Computed values

Task: estimate the GGA-PBEsol result for trigonal FeNiPt [P3m1] ((0001) in-plane biaxial strain of +1%).
Answer: unit cell dimension a 2.667 Å, c lattice constant 6.205 Å, crystallographic density D$_{x}$ 13.45 g/cm³, average nearest-neighbor distance ⟨d$_{NN}$⟩ 2.507 Å, shortest Ni–neighbor distance in the first coordination shell 2.442 Å and d$_{max}$ from Ni to its first coordination shell 2.667 Å

Q: What does GGA-PBE give for rhombohedral ordered AlAs$_{0.5}$Sb$_{0.5}$ [R3m] (ε_[11$\bar{2}$0] = +2%, uniaxial)?
A: The unit cell dimension a is 4.232 Å, the c lattice constant is 20.70 Å, the crystallographic density D$_{x}$ is 3.840 g/cm³, the average nearest-neighbor distance ⟨d$_{NN}$⟩ is 2.543 Å, the shortest Al–neighbor distance in the first coordination shell is 2.489 Å and the d$_{max}$ from Al to its first coordination shell is 2.690 Å.

Q: What does PBE+D3(BJ) give for TaMoS4 [Pm] (-2.4% biaxial strain in the (001) plane)?
A: The unit cell dimension a is 5.479 Å, the b-axis length is 3.157 Å, the c lattice constant is 6.198 Å, the crystallographic density D$_{x}$ is 6.574 g/cm³, the average nearest-neighbor distance ⟨d$_{NN}$⟩ is 2.407 Å and the shortest Mo–neighbor distance in the first coordination shell is 2.401 Å.

Task: estimate the rev-vdW-DF2 result for orthorhombic Cd$_{2}$F$_{6}$Zn [Immm].
Answer: unit cell dimension a 3.804 Å, b-axis length 5.328 Å, c lattice constant 11.09 Å, crystallographic density D$_{x}$ 5.974 g/cm³, average nearest-neighbor distance ⟨d$_{NN}$⟩ 2.231 Å and shortest F–neighbor distance in the first coordination shell 2.182 Å

Task: estimate the GGA-PBE result for rhombohedral ordered Ge$_{0.7}$Si$_{0.3}$ [R3m].
Answer: unit cell dimension a 4.012 Å, c lattice constant 49.06 Å, crystallographic density D$_{x}$ 4.316 g/cm³, average nearest-neighbor distance ⟨d$_{NN}$⟩ 2.434 Å, shortest Si–neighbor distance in the first coordination shell 2.365 Å and d$_{max}$ from Si to its first coordination shell 2.448 Å

Q: What does GGA-PBE give for hexagonal BGaSbTi$_{6}$ [P$\bar{6}$] (under an applied pressure of 16 GPa)?
A: The unit cell dimension a is 6.787 Å, the c lattice constant is 3.282 Å, the crystallographic density D$_{x}$ is 6.208 g/cm³, the average nearest-neighbor distance ⟨d$_{NN}$⟩ is 2.474 Å, the shortest Sb–neighbor distance in the first coordination shell is 2.703 Å and the d$_{max}$ from Sb to its first coordination shell is 2.713 Å.

Q: What does GGA-PBEsol give for orthorhombic ordered PtIn$_{1.5}$Al$_{0.5}$ [Cmmm]?
A: The unit cell dimension a is 8.858 Å, the b-axis length is 12.54 Å, the c lattice constant is 4.426 Å, the crystallographic density D$_{x}$ is 10.29 g/cm³ and the average nearest-neighbor distance ⟨d$_{NN}$⟩ is 2.648 Å.

Q: What does GGA-PBE give for tetragonal Ru$_{2}$TaTi [P4/mmm] (ε_[001] = +1%, uniaxial)?
A: The unit cell dimension a is 3.098 Å, the c lattice constant is 6.373 Å, the crystallographic density D$_{x}$ is 11.70 g/cm³, the average nearest-neighbor distance ⟨d$_{NN}$⟩ is 2.692 Å, the shortest Ru–neighbor distance in the first coordination shell is 2.674 Å and the d$_{max}$ from Ru to its first coordination shell is 3.305 Å.

Task: estimate the GGA-PBE result for rhombohedral FePd [R$\bar{3}$m] ((10$\bar{1}$0) in-plane biaxial strain of -2%).
Answer: unit cell dimension a 2.757 Å, c lattice constant 12.79 Å, crystallographic density D$_{x}$ 9.799 g/cm³, average nearest-neighbor distance ⟨d$_{NN}$⟩ 2.648 Å, shortest Fe–neighbor distance in the first coordination shell 2.648 Å and d$_{max}$ from Fe to its first coordination shell 2.757 Å

Q: What does GGA-PBEsol give for double perovskite Ba2FeMoO6 [Fm-3m] (+0.75% uniaxial strain along [111])?
A: The unit cell dimension a is 8.054 Å, the crystallographic density D$_{x}$ is 6.644 g/cm³, the average nearest-neighbor distance ⟨d$_{NN}$⟩ is 2.139 Å, the shortest Ba–neighbor distance in the first coordination shell is 2.839 Å, the d$_{max}$ from Ba to its first coordination shell is 2.858 Å and the average lateral strain is -0.182 %.
In the lab, unstrained Ba2FeMoO6 (double perovskite, Fm-3m) shows a = 8.06 Å.

Q: What does GGA-PBEsol give for monoclinic AlN$_{6}$Sc$_{5}$ [C2/m]?
A: The unit cell dimension a is 13.61 Å, the b-axis length is 3.119 Å, the c lattice constant is 6.225 Å, the crystallographic density D$_{x}$ is 4.336 g/cm³, the average nearest-neighbor distance ⟨d$_{NN}$⟩ is 2.174 Å and the conventional unit cell angle β is 103.2 °.

Task: estimate the PBE+D3(BJ) result for trigonal In$_{4}$S$_{2}$SeTe [P3m1].
Answer: unit cell dimension a 4.033 Å, c lattice constant 33.21 Å, crystallographic density D$_{x}$ 5.181 g/cm³, average nearest-neighbor distance ⟨d$_{NN}$⟩ 2.649 Å, shortest In–neighbor distance in the first coordination shell 2.567 Å and d$_{max}$ from In to its first coordination shell 2.807 Å

Task: estimate the r²SCAN result for monoclinic Al$_{2}$CoNi [P2$_{1}$] (under an applied pressure of 6 GPa).
Answer: unit cell dimension a 4.516 Å, b-axis length 4.511 Å, c lattice constant 4.523 Å, crystallographic density D$_{x}$ 6.184 g/cm³, average nearest-neighbor distance ⟨d$_{NN}$⟩ 2.352 Å and shortest Al–neighbor distance in the first coordination shell 2.336 Å

Q: What does r²SCAN give for monoclinic As$_{3}$Ga$_{3}$InSb [Cm] (ε_[001] = +1.5%, uniaxial)?
A: The unit cell dimension a is 13.78 Å, the b-axis length is 4.154 Å, the c lattice constant is 7.341 Å, the crystallographic density D$_{x}$ is 5.375 g/cm³, the average nearest-neighbor distance ⟨d$_{NN}$⟩ is 2.508 Å and the shortest As–neighbor distance in the first coordination shell is 2.432 Å.

Task: estimate the PBE+D3(BJ) result for gamma-GaSe [R3m] ((0001) in-plane biaxial strain of -0.8%).
Answer: unit cell dimension a 3.750 Å, c lattice constant 23.92 Å, crystallographic density D$_{x}$ 5.086 g/cm³, average nearest-neighbor distance ⟨d$_{NN}$⟩ 2.462 Å, shortest Se–neighbor distance in the first coordination shell 2.474 Å and d$_{max}$ from Se to its first coordination shell 2.475 Å
In the lab, unstrained GaSe (3-layer polytype, R3m) shows a = 3.755, c = 23.92 Å. In the lab, unstrained GaSe (hexagonal, layered) shows a density of 5.03 g/cm³.

Q: What does GGA-PBE give for tetragonal CO$_{2}$Ti$_{2}$ [I$\bar{4}$m2] (under an applied pressure of 4 GPa)?
A: The unit cell dimension a is 3.274 Å, the c lattice constant is 11.59 Å, the crystallographic density D$_{x}$ is 3.735 g/cm³, the average nearest-neighbor distance ⟨d$_{NN}$⟩ is 1.879 Å, the shortest O–neighbor distance in the first coordination shell is 1.840 Å and the d$_{max}$ from O to its first coordination shell is 1.840 Å.